Calculated properties

compound; symmetry; case; method; remark; calculated band gap [eV]; measured
WSiGe; P3212; +1.5% uniaxial strain along [0001]; r2SCAN+D3(BJ)-ATM; doubtful: the gap is so narrow that the bands may be crossed or inverted; 0.1; -
tetragonal Hf2TiSiO8; I-4m2; +3.6% [110]/[001] shear strain; HSE06; -; 5.5; -
trigonal WMoAl10; P312; +3.38% [11-20]/[1-100] shear strain; LAK; -; 0.0; -
In2GaAlN4; Pm; -; PBEsol; -; 0.6; -
cubic LaAlO3; Pm-3m; with the lattice vectors of LaMnO3; RPBE; -; 3.4; unstrained LaAlO3 (amorphous): band gap 5.6 eV
hexagonal Ir2Cu3Al3; P-6m2; under an applied pressure of 8 GPa; PBE; -; 0.0; -
orthorhombic MgSb2O6; Cmmm; -; PBEsol+D3(BJ); -; 0.6; MgSb2O6 (P42/mnm): optical gap 4.3 eV (powder, optical)
monoclinic Hf4SSe7; Cm; +2.4% biaxial strain in (100), no Poisson relaxation; rev-vdW-DF2; -; 0.5; -
tetragonal Ba2FeTaO6; P4/mmm; -1.5% (001) biaxial strain; PBE; not the ground state; 0.0; -
NaW2S4; P2/m; -; PBEsol; -; 0.0; -
trigonal WMoS2Se2; P3m1; +1.5% (0001) biaxial strain; LDA; -; 0.6; WMoS2Se2 (alloy, P63/mmc): optical gap 1.74 eV (nanostructure, UV-Vis absorbance)
MnFeNiO4; Imma; at 5 GPa; PBEsol; -; 0.0; -
orthorhombic HfNbTi2O8; Pmmm; +2% (001) biaxial strain; PBEsol; -; 0.0; -
monoclinic Pb4Zn2SeTe5; Pm; uniaxial strain ∥ [100]: +0.5%; PBE0@PBE; -; 1.6; -
hexagonal TiSiC2; P63mc; +1.6% biaxial strain in (11-20), no Poisson relaxation; SCAN; -; 1.4; -
trigonal MgSnN2; P3m1; -1% (0001) biaxial strain; HSE03; -; 0.5; unstrained MgSnN2 (alloy, Fm-3m): band gap 2.3 eV
orthorhombic In3As2Sb; Imm2; uniaxial strain ∥ [100]: -2%; PBEsol+D3(BJ); -; 0.0; -
wurtzite GaN; P63mc; -; r2SCAN; -; 2.3; band gap 3.36 eV (300 K, direct)
MgCdCl4; -; sheet, +1% uniaxial strain in its plane, at right angles to a shortest lattice vector; HSE06; -; 5.8; -
Ti4S4Te3Se; -; 2D sheet; r2SCAN+rVV10; -; 0.0; -
rhombohedral CoNi2Cu2; R3m; -1% (0001) biaxial strain; PBEsol; -; 0.0; -
BaSrHf2O6; P4/mmm; -0.8% biaxial strain in the (001) plane; HSE06@PBE; -; 5.4; -
hexagonal LiAg2; P-62m; uniaxial strain ∥ [1-100]: -1.2%; PBE; -; 0.0; -
rhombohedral Bi2RuAlO6; R3; with the lattice vectors of Bi2RuScO6; rSCAN; -; 0.0; -
tetragonal La2IrIn8; P4/mmm; +3.6% (001) biaxial strain; PBEsol; -; 0.0; -
AuAlSb4O12; P2/m; -; HSE06; -; 0.0; -
tetragonal ThPt2Ge2; P4/nmm; +2% biaxial strain in (001), no Poisson relaxation; PBEsol; -; 0.0; -
monoclinic AgBiO2; C2/m; uniaxial strain ∥ [001]: +1.2%; HSE06@PBE; -; 2.3; -
tetragonal V2Al5; P4/mbm; +0.5% (001) biaxial strain; PBE; -; 0.0; -
orthorhombic WMoN2; Imm2; uniaxial strain ∥ [010]: +2.4%; PBEsol; -; 0.0; -
trigonal MgGeN2; P3m1; uniaxial strain ∥ [0001]: +1.6%; HSE06; -; 1.2; MgGeN2 (Pna21): band gap 4.28 eV (film, optical transmittance)
Ga3AlPAs3; Cm; +2.4% biaxial strain in the (010) plane, other dimensions held; PBE0@PBE; -; 2.0; -